{"formula": "O₅SbSrV", "sg": "No. 2", "xc": "LDA", "theoretical smallest direct gap [eV]": 2.681}
{"formula": "As₂S₂Se", "sg": "No. 160", "case": "fixed Sb₂S₂Se cell", "xc": "v2-sregTM", "theoretical smallest direct gap [eV]": 0.629}
{"formula": "Al₄CaMg₄N₈Sr", "sg": "No. 1", "case": "+2.25% biaxial strain parallel to (001), zero out-of-plane strain", "xc": "r2SCANh", "theoretical smallest direct gap [eV]": 3.507}
{"formula": "Ba₂Na₂O₂S₄U", "sg": "No. 2", "case": "ε_biax = +1.5% in the (001) plane", "xc": "HSE06", "theoretical smallest direct gap [eV]": 2.686}
{"formula": "CsYCl2Br2", "sg": "R3m", "xc": "HSE06@PBE", "theoretical smallest direct gap [eV]": 5.632}
{"formula": "NaAgCdSeS", "sg": "P3m1", "xc": "HSE06", "theoretical smallest direct gap [eV]": 0.734}
{"formula": "zinc nitride fluoride", "sg": "No. 141", "xc": "r2SCANh", "theoretical smallest direct gap [eV]": 1.643}
{"formula": "AsH₄O₈PTl₂", "sg": "No. 5", "xc": "PBEsol", "theoretical smallest direct gap [eV]": 4.205}
{"formula": "C14H12N2Se4", "sg": "P-1", "case": "at 2 GPa", "xc": "EV93", "theoretical smallest direct gap [eV]": 0.492}
{"formula": "AsGa₅InSb₅", "sg": "No. 156", "xc": "HSE06", "theoretical smallest direct gap [eV]": 0.615}
{"formula": "tellurium(IV) oxide", "sg": "No. 5", "xc": "r2SCANh", "theoretical smallest direct gap [eV]": 3.848, "lab value": "TeO2 (alpha-TeO2 (paratellurite), P41212): smallest direct gap = 3.79 eV (powder, diffuse reflectance spectroscopy)"}
{"formula": "C₉H₇As₃", "sg": "No. 2", "xc": "HSE06+D3(BJ)", "theoretical smallest direct gap [eV]": 1.397, "hole mass (harmonic mean over directions) [m_e]": 2.046}
{"formula": "Cd2Hg3S2Se3", "sg": "Cm", "case": "-2.4% biaxial strain in the (100) plane", "xc": "HSE06", "theoretical smallest direct gap [eV]": 0.604}
{"formula": "KAuCl4", "sg": "C2/c", "xc": "HSE06", "theoretical smallest direct gap [eV]": 3.212}
{"formula": "PtS₃SeZr", "sg": "No. 6", "xc": "evGW0@r2SCAN", "theoretical smallest direct gap [eV]": 1.829, "median energy of the optical transitions [eV]": 4.578}
{"formula": "BeTe", "sg": "F-43m", "case": "+0.8% biaxial strain in the (111) plane", "xc": "B3PW91", "theoretical smallest direct gap [eV]": 4.807, "lab value": "unstrained BeTe (F-43m): smallest direct gap = 4.2 eV"}
{"formula": "Au₃Bi₂KRb₂", "sg": "No. 166", "xc": "TPSSh", "theoretical smallest direct gap [eV]": 1.634}
{"formula": "K₂S₇SeSn₄", "sg": "No. 1", "xc": "EV93", "theoretical smallest direct gap [eV]": 2.290}
{"formula": "Br₆RbV", "sg": "No. 216", "case": "fixed CsVBr₆ cell", "xc": "evGW@r2SCAN", "theoretical smallest direct gap [eV]": 3.658, "median energy of the optical transitions [eV]": 6.724}
{"formula": "C₆H₆F₈O₆", "sg": "No. 15", "case": "at 4 GPa", "xc": "r2SCAN+D3(BJ)", "theoretical smallest direct gap [eV]": 5.264}
{"formula": "BrF₂Na", "sg": "No. 166", "xc": "SOGGA", "theoretical smallest direct gap [eV]": 1.605}
{"formula": "double perovskite Ba2CdWO6", "sg": "Fm-3m", "xc": "HSE06", "theoretical smallest direct gap [eV]": 4.800, "shear modulus (Hill average) [GPa]": 58.91, "Young's modulus (Hill average) [GPa]": 153.7, "elastic constant C11 [GPa]": 211.9, "elastic constant C12 [GPa]": 90.76, "elastic constant C44 [GPa]": 57.81}
{"formula": "elemental selenium", "sg": "No. 20", "case": "uniaxial strain ε = +1% along [100]", "xc": "evGW0@r2SCAN", "theoretical smallest direct gap [eV]": 2.275, "lab value": "unstrained Se (P3221): smallest direct gap = 1.95 eV (at an unstated temperature)"}
{"formula": "As₃LaMg₂Zn", "sg": "No. 194", "xc": "v2-sregTM", "theoretical smallest direct gap [eV]": 1.095}
{"formula": "C₁₀H₈I₂N₂Pt", "sg": "No. 15", "xc": "TASK", "theoretical smallest direct gap [eV]": 1.990}
{"formula": "CdGaSbS", "sg": "R3m", "case": "+3% biaxial strain in the (11-20) plane", "xc": "HSE06", "theoretical smallest direct gap [eV]": 0.420}
{"formula": "α-molybdenum(IV) telluride", "case": "shear strain of +6.75% between the [11̄00] and [0001] directions", "xc": "r2SCAN0", "theoretical smallest direct gap [eV]": 2.209, "lab value": "unstrained MoTe2 (P63/mmc): smallest direct gap = 1.06 eV (spectroscopic ellipsometry)"}
{"formula": "AsCd₂Sb₃Sn₂", "sg": "No. 5", "case": "-2.25% biaxial strain parallel to (100), zero out-of-plane strain", "xc": "r2SCANh", "theoretical smallest direct gap [eV]": 0.470}
{"formula": "LuCuO2", "sg": "R-3m", "xc": "HSE06", "theoretical smallest direct gap [eV]": 4.134}
{"formula": "BeCdSe₃Zn", "sg": "No. 44", "xc": "DD-r2SCANH", "theoretical smallest direct gap [eV]": 2.727}
{"formula": "Ba₂CuInO₃S", "sg": "No. 129", "xc": "HSE06", "theoretical smallest direct gap [eV]": 1.734, "median energy of the optical transitions [eV]": 8.056}
{"formula": "MoSSe", "sg": "P3m1", "xc": "DD-r2SCANH", "theoretical smallest direct gap [eV]": 1.433}